Computed values

| Crystal | Space group | System | experiment | Functional | Remark | Result |
|---|---|---|---|---|---|---|
| BiAlB₂O₆ | C2, no. 5 | - | - | SevenNet-0 (machine-learned potential) | - | ΔHf -2.35 eV atom⁻¹ |
| Mn4RhCo3 | I4/mmm | - | - | DFT (PBEsol) | - | bulk elastic modulus 219 GPa |
| TiVSi4 | C2/m | neutral V vacancy, 36-atom cell, from the pure elements | - | AM05 | doubtful: it includes the strain energy of another functional's geometry | E_f 1.70 eV |
| Sn₂GeSi₁₁ | P1, no. 1 | In on the Sn site (next to 2 Si and 2 Sn), 1/4 substitution | - | GAM | doubtful: it includes the strain energy of another functional's geometry | ΔE_sub -0.01 eV |
| Ba₂YOsO₆ | Fm3̄m, no. 225 | - | a = 8.354 Å (cubic ordered double perovskite, 290 K, neutron powder diffraction) | r2SCAN meta-GGA | not the ground state | lattice parameter along the a axis 8.376 Å |
| Ta₃TiC₂Sn₂ | P3m1, no. 156 | - | - | r2SCAN meta-GGA | - | density of electronic states g(E) within roughly 0.4 eV on either side of the Fermi level 0.459 states/eV per atom |
| KNa₂P(100) | Pmmn, no. 59 | 19.6 Å thin film | - | HSE12 | - | ionization potential 3.57 eV |
| TiHfTaSe6 | P1 | - | - | r²SCAN+D3(BJ) | - | density of electronic states g(E) within roughly 0.4 eV on either side of the Fermi level 0.387 states/eV per atom |
| VWRh6 | P-6m2 | neutral C interstitial, 24-atom cell, from the pure elements | - | HSE06 hybrid DFT | doubtful: it includes the strain energy of another functional's geometry | E_f 1.50 eV |
| Pt2SeS3 | P-3m1 | - | - | r²SCAN+rVV10 | doubtful: it includes the strain energy of another functional's geometry | excess enthalpy over a mechanical mixture of P3̄m1 PtS₂ and P3̄m1 PtSe₂ 2.841 meV atom⁻¹ |
| MgSc₃Pt₂ | Pmc2₁, no. 26 | Ti on the Sc site (site 1 of 3), 1/12 substitution | - | r²SCAN-L | doubtful: it includes the strain energy of another functional's geometry | ΔE_sub 0.86 eV |
| Au₃Ge₂(100) | P1̄, no. 2 | 9.8 Å thin film | - | DFT (PBEsol) | - | surface energy per unit area 0.72 J m-2 |
| Sr5Ga5Bi | P-6m2 | neutral Bi-on-Ga antisite (12-fold site), 33-atom cell, from the pure elements | - | SG4 | doubtful: it includes the strain energy of another functional's geometry | E_f 0.56 eV |
| Sr8S2TeSe5 | Immm | - | - | HSEsol | doubtful: it includes the strain energy of another functional's geometry | excess enthalpy over a mechanical mixture of Cmmm Sr₄SSe₃ and Cmmm Sr₄STe₃ 5.473 meV atom⁻¹ |
| GaAl₂N₂P(112̄0) | P3m1, no. 156 | 5.0 Å thin film | - | r2SCAN meta-GGA | - | surface energy per unit area 1.10 J m-2 |
| NbWGeSi₃ | P4mm, no. 99 | neutral Ge vacancy defect, 24-atom cell, chemical potentials of the pure elements | - | DFT (PBEsol) | - | E_f 2.94 eV |
| PtAgCu₃ | I4mm, no. 107 | neutral interstitial H atom, 25-atom cell, chemical potentials of the pure elements | - | PET-OMat-S (machine-learned potential) | - | E_f 0.25 eV |
| CsSrF₃ | P4/mbm, no. 127 | neutral F vacancy defect (2-fold site), supercell of 30 atoms | - | r2SCAN meta-GGA | - | mean radial displacement of the defect's first coordination shell (positive outward) -0.020 Å; maximum host-atom displacement 0.181 Å |
| Ba₂TiMoO₆ | Fm3̄m, no. 225 | - | - | r2SCAN meta-GGA | doubtful | density of electronic states g(E) within roughly 0.4 eV on either side of the Fermi level 0.411 states/eV per atom |
| CoPd₄Pt₄ | Cm, no. 8 | - | - | EAM (force field) | - | mean atomic volume 14.3 Å³/atom |
| Ga2AlB2P5 | Cm | (010) surface, 3.5 Å film | - | PET-OMAD-S+D3(BJ) (machine-learned potential) | - | surface energy per unit area 1.13 J m-2 |
| Ir₅Al₆(001) | Immm, no. 71 | 12.7 Å thin film | - | HSE06 hybrid DFT | - | theoretical energy gap 0.00 eV |
| La₃TiPd₁₂ | P4/mmm, no. 123 | neutral Pd vacancy defect (site 5 of 5), supercell of 32 atoms | - | r²SCAN+D3(BJ)-ATM+SOC | - | density of electronic states g(E) within roughly 0.4 eV on either side of the Fermi level 0.271 states/eV per atom |
| GeGaSbSe | P3m1, no. 156 | 2D sheet, 2 monolayers | - | HSE06+D3 | - | theoretical energy gap 1.13 eV |